Computed values

Sc₂IrO₅ (scandium iridium oxide) (C2/c) by r²SCAN → theoretical Eg (direct) 0.15 eV
Sr₂CuTaO₆ (strontium copper tantalum oxide) (R3̄) by PBE0 → theoretical Eg (direct) 3.33 eV, density 7.08 g/cm³, E_compound − E_competing phases 46 meV/atom
B₂N₂Se (P2₁) by HSE → theoretical Eg (direct) 2.35 eV
NaBiO₂ (sodium bismuth oxide) (Cc) by HSE → theoretical Eg (direct) 2.21 eV
Cs₂NaInBr₆ (cesium sodium indium bromide) (Fm3̄m) by HSEsol → theoretical Eg (direct) 3.11 eV, density 4.34 g/cm³, E_compound − E_competing phases 6 meV/atom
C₁₂H₈N₄S₂ (P2₁/c) by HSE06+D3 → theoretical Eg (direct) 1.47 eV, density 1.61 g/cm³
Cu₂FeSc₃O₇ (copper iron scandium oxide) (R3m) by HSE → theoretical Eg (direct) 2.19 eV, density 4.48 g/cm³, E_compound − E_competing phases 12 meV/atom
B₁₇C₅ (P1) by r²SCAN → theoretical Eg (direct) 3.63 eV
CuTaWO6 (P-421m) by r2SCANh → theoretical Eg (direct) 2.01 eV, theoretical Eg (with SOC) 1.76 eV, density 8.27 g/cm³, E_compound − E_competing phases 45 meV/atom
Zn₄SiN₄ (Pbca) by r²SCAN → theoretical Eg (direct) 0.58 eV
CHPNF₅ (Pnma) by HSE06+D3 → theoretical Eg (direct) 9.12 eV, density 1.94 g/cm³, E_compound − E_competing phases 208 meV/atom
V₂O₅ (vanadium oxide) (Pnma) by r2SCANh → theoretical Eg (direct) 3.47 eV, density 3.36 g/cm³, E_compound − E_competing phases 19 meV/atom; vs lab value: V2O5 (Pmmn): smallest direct gap 2.3 eV (powder, diffuse reflectance), density 3.357 g/cm³